DFT results

compound  space group  system  theory  remark  result  experimental value
BN  P-6m2, hexagonal  under 3 GPa pressure  r²SCAN+rVV10  -  volume 8.2 Å³/atom  BN (F-43m) at ambient pressure: volume = 5.91 Å³/atom (diffraction)
HfZn3  Pm-3m  -  r²SCAN-L  -  calculated band gap 0.00 eV  -
tetragonal SiS2  -  (100)-plane biaxial strain: -1.6%  MACE-MPA-0 (machine-learned potential)  -  energy relative to the unstrained cell 2.702 meV/atom; mean in-plane stress, positive in tension -1.205 GPa  -
ZnNi2Y  R-3m, rhombohedral  -  DFT-PBEsol  -  elastic Debye temperature 322.4 K  -
LiLuCaS3  C2/m, monoclinic  -  DFT-HSE06  -  calculated smallest direct gap 2.799 eV  -
Hg2BC2  I4/mmm  -  HSE12  -  density of states within about 0.2 eV of the Fermi level 0.151 states/eV per atom; elastic constant C11 178.1 GPa; elastic constant C12 112.8 GPa; elastic constant C13 56.87 GPa; elastic constant C33 151.7 GPa; elastic constant C44 31.62 GPa  -
ordered Mg2.5Cd0.5Pt2Au  I4/mmm, tetragonal  -  r²SCAN+SOC  -  formation energy -0.69 eV/atom  -
Cu3MgS2Te2  R3m, rhombohedral  -  DFT-HSE06  doubtful: it includes the strain energy of another functional's geometry  formation energy -0.41 eV/atom  -
Cu3Ba2S5  Cmmm, orthorhombic  -  HISS  doubtful: it relaxed to a cell whose proportions differ from the given one's by over 8%  volume 24.9 Å³/atom  -
ScAuCo4  F-43m  -  DFT-r2SCAN  -  density of states within about 0.2 eV of the Fermi level 0.923 states/eV per atom; spin polarisation near the Fermi level -66.87 %; largest spin moment on one atom 1.855 μB  -
LaAg2Ca  Fm-3m, cubic  -  vdW-DF-cx  -  density of states within about 0.2 eV of the Fermi level 0.738 states/eV per atom; mean Fermi velocity 4.335 10⁵ m/s  -
WNbTa4  C2/m, monoclinic  (010)-plane biaxial strain: -1.6%  DFT-HSE06  -  volume 17.4 Å³/atom  -
hafnon (HfSiO4)  -  [001] axis strained uniaxially by +1.5%  DFT-r2SCAN  without LO-TO splitting  highest zone-center phonon frequency 1012 cm-1  unstrained HfSiO4 (I41/amd): highest zone-centre phonon = 1022 cm⁻¹ (powder, Raman spectroscopy)
V2Hf2N3  I4/mmm, tetragonal  -  DFT-HSE06  doubtful: it includes the strain energy of another functional's geometry  formation energy -1.28 eV/atom  -
InTi2YC  P4/mmm, tetragonal  in the unit cell of ScTi2InC  N12  -  density of states within about 0.2 eV of the Fermi level 0.657 states/eV per atom  -
InSbS3  Cmc21  -2.4% uniaxial strain along [010]  PET-OMat-S+D3(BJ) (machine-learned potential)  -  volume 23.0 Å³/atom  -
ordered CdS0.25Se0.5Te0.25  R3m, rhombohedral  -  DFT-HSE06  -  density of states within about 0.2 eV of the Fermi level 0.107 states/eV per atom  -
ordered AlAs0.5P0.5  P-4m2, tetragonal  -  PET-OMat-S (machine-learned potential)  -  highest zone-centre vibration of the computed cell 403.7 cm⁻¹  -
Pb3ZnSTe2Se  Pm  -  DFT-HSE06  -  energy of mixing from Pb3ZnSTe3 and Pb3ZnSSe3 in the Amm2 structure 11.20 meV/atom  -
ordered Si0.5Ge0.25Sn0.25  Cm, monoclinic  -1.5% axial strain along [010] at fixed cross-section  PET-OMAD-S (machine-learned potential)  -  energy relative to the unstrained cell 1.947 meV/atom; uniaxial stress, positive in tension -1.681 GPa  -
rhombohedral Al4C3  -  -  DD-r²SCANH  -  calculated band gap 2.42 eV  band gap = 3.0 eV (approximate value)
Tl2SCl4IBr  I4mm, tetragonal  -  DFT-r2SCAN  without LO-TO splitting  highest zone-center phonon frequency 325 cm-1  -
Sn4CuCo  P4/mmm, tetragonal  -  DFT-r2SCAN  -  volume 20.5 Å³/atom  -
Pb7S5Se2  R-3m, rhombohedral  -  DFT-HSE06  -  calculated band gap 0.81 eV  -